Ba4Cd2BiAs3 in No. 8 was studied in GGA-PBEsol, where its volume equals 33.1 Å³/atom.

AgInGa4TeS3Se4 in No. 8 was studied in GGA-PBEsol, where its volume equals 24.5 Å³/atom.

Experimentally, unstrained PdP2O6 (Pmna) has a volume of 13.41 Å³/atom (diffraction). PdP2O6 in No. 53 ([100] axis strained uniaxially by +1.5%) was studied in MACE-MPA-0 (machine-learned potential), where its volume equals 15.4 Å³/atom.

Within r²SCAN, WCu5 in No. 155 is found to have a volume of 12.4 Å³/atom.

Cs3VO4 in I-42m was studied in GGA-PBEsol, where its volume equals 25.0 Å³/atom.

SrMgC4 in No. 65 was studied in GGA-PBEsol, where its volume equals 16.6 Å³/atom.

SrCaGe2Se4 in P2/m (+1.2% biaxial strain in the (001) plane) was studied in GGA-PBEsol, where its volume equals 25.1 Å³/atom.

Sn3NO4F3 in R3 (at 2.5 GPa) was studied in GGA-PBEsol (remark: doubtful: two programs disagree under PBEsol), where its volume equals 15.4 Å³/atom.

Within DFT-LDA, Nb4AuC2S in P-6m2 is found to have a volume of 14.0 Å³/atom.

MoCo in No. 123 (-1% isotropic strain within the (001) plane) was studied in BEEF-vdW, where its volume equals 12.9 Å³/atom.

Zr2NbAu in No. 123 was studied in SCAN, where its volume equals 19.6 Å³/atom.

ScPd5Al4 in No. 123 was studied in GGA-PBEsol, where its volume equals 14.7 Å³/atom.

RbTlHgS2 in No. 13 was studied in optB88-vdW, where its volume equals 33.5 Å³/atom.

Experiment gives Cs2PbCl6 (Fm-3m) a volume of 31.38 Å³/atom (diffraction). Within HISS+SOC, caesium hexachloroplumbate(IV) in No. 164 is found to have a volume of 33.0 Å³/atom.

ordered P2Se0.25S0.75 in No. 8 was studied in r2SCAN+rVV10, where its volume equals 20.2 Å³/atom.

Within r2SCAN+rVV10, HgSn4SeTe4 in No. 107 is found to have a volume of 30.1 Å³/atom.